Calculated properties

crystal	space group	case	method	remark	result	experiment
YScN2	I4_1/amd, tetragonal	-	GGA-PBEsol	-	lattice constant a 4.690 Å; lattice constant c 9.293 Å; density 5.261 g/cm³; mean distance to the nearest neighbour 2.269 Å	-
GaVCSn	P3m1	-	GGA-PBE	-	lattice constant a 3.298 Å; lattice constant c 7.349 Å; density 6.031 g/cm³; mean distance to the nearest neighbour 2.100 Å	-
LaScO3 (lanthanum scandate)	P3m1, trigonal	under an applied pressure of 16 GPa	r²SCAN	-	lattice constant a 3.620 Å; lattice constant c 5.531 Å; density 6.135 g/cm³; mean distance to the nearest neighbour 2.155 Å; shortest distance from Sc to its first shell of neighbours 1.970 Å; longest distance from Sc to its first shell of neighbours 2.109 Å	LaScO3 (perovskite, Pnma) at ambient pressure: density = 5.786 g/cm³ (from unit-cell volume)
B2NAs	C2/m	-2% biaxial strain in the (001) plane	rVV10	-	lattice constant a 12.85 Å; lattice constant b 2.609 Å; lattice constant c 5.415 Å; density 4.220 g/cm³; mean distance to the nearest neighbour 1.637 Å; shortest distance from N to its first shell of neighbours 1.446 Å	-
CrPAs	C2/m	-	GGA-PBEsol	-	lattice constant a 8.427 Å; lattice constant b 3.076 Å; lattice constant c 7.163 Å; density 6.532 g/cm³; mean distance to the nearest neighbour 2.347 Å; β of the conventional cell 120.1 °	-
Ba3SnO4	-	two-dimensional structure	GGA-PBEsol	doubtful	lattice constant a 4.678 Å	-
NiB (nickel monoboride)	Cmcm, orthorhombic	+1.5% uniaxial deformation along [001]	GGA-PBEsol	-	lattice constant a 2.864 Å; lattice constant b 7.298 Å; lattice constant c 3.014 Å; density 7.327 g/cm³; mean distance to the nearest neighbour 1.943 Å; shortest distance from B to its first shell of neighbours 1.803 Å	NiB (Cmcm): a = 2.925, b = 7.396, c = 2.966 Å (diffraction, on the paper's own axes); unstrained NiB (CrB type, Cmcm): density = 7.13 g/cm³
ScGaAl2O6	R3, rhombohedral	+1% uniaxial deformation along [0001]	GGA-PBEsol	-	lattice constant a 4.969 Å; lattice constant c 13.38 Å; density 4.609 g/cm³; mean distance to the nearest neighbour 1.902 Å; shortest distance from Ga to its first shell of neighbours 1.950 Å; longest distance from Ga to its first shell of neighbours 2.078 Å	-
GeSi2O6	C2, monoclinic	ε_biax = +1.5% in the (010) plane	GGA-PBE	-	lattice constant a 8.935 Å; lattice constant b 4.977 Å; lattice constant c 5.669 Å; density 2.961 g/cm³; mean distance to the nearest neighbour 1.657 Å; shortest distance from O to its first shell of neighbours 1.638 Å	-
Mo4S7Se	P3m1	-0.5% biaxial strain in the (0001) plane	PBE+D3(BJ)	-	lattice constant a 3.147 Å; lattice constant c 24.33 Å; density 5.466 g/cm³; mean distance to the nearest neighbour 2.407 Å; shortest distance from Mo to its first shell of neighbours 2.391 Å; longest distance from Mo to its first shell of neighbours 2.511 Å	-
YAlO3	I4/mcm	-	GGA-PBE	-	lattice constant a 5.254 Å; lattice constant c 7.480 Å; density 5.271 g/cm³; mean distance to the nearest neighbour 1.980 Å; shortest distance from Al to another atom 1.870 Å	YAlO3 (perovskite, Pnma): density = 5.35 g/cm³ (from unit-cell volume)
Cs2Cu2TiSe4	P42/mcm	-1% biaxial strain in the (001) plane	GGA-PBEsol	-	lattice constant a 5.726 Å; lattice constant c 14.34 Å; density 5.345 g/cm³; mean distance to the nearest neighbour 2.679 Å; shortest distance from Cs to its first shell of neighbours 3.626 Å; longest distance from Cs to its first shell of neighbours 4.153 Å	unstrained Cs2Cu2TiSe4 (P42/mcm): a = 5.852 Å (153 K, X-ray diffraction)
Na2CoGaO4	P-3m1	at 5 GPa	GGA-PBE	-	lattice constant a 2.944 Å; lattice constant c 10.51 Å; density 5.021 g/cm³; mean distance to the nearest neighbour 2.071 Å; shortest distance from Co to its first shell of neighbours 1.952 Å; longest distance from Co to its first shell of neighbours 1.952 Å	-
GeSi3C6	Cm	-2.4% biaxial strain in the (010) plane	r²SCAN	-	lattice constant a 15.97 Å; lattice constant b 2.837 Å; lattice constant c 4.308 Å; density 4.015 g/cm³; mean distance to the nearest neighbour 1.703 Å; shortest distance from C to its first shell of neighbours 1.527 Å	-
Si3H	P-3m1, trigonal	ε_biax = +1% in the (0001) plane	rev-vdW-DF2	-	lattice constant a 3.891 Å; lattice constant c 11.20 Å; density 1.929 g/cm³; mean distance to the nearest neighbour 1.939 Å; shortest distance from Si to its first shell of neighbours 1.505 Å; longest distance from Si to its first shell of neighbours 2.381 Å	-
Mo3SnS5Se3	P3m1, trigonal	-3% uniaxial deformation along [11-20]	PBE+D3(BJ)	-	lattice constant a 3.303 Å; lattice constant c 24.48 Å; density 5.886 g/cm³; mean distance to the nearest neighbour 2.475 Å; shortest distance from Se to its first shell of neighbours 2.518 Å; longest distance from Se to its first shell of neighbours 2.552 Å	-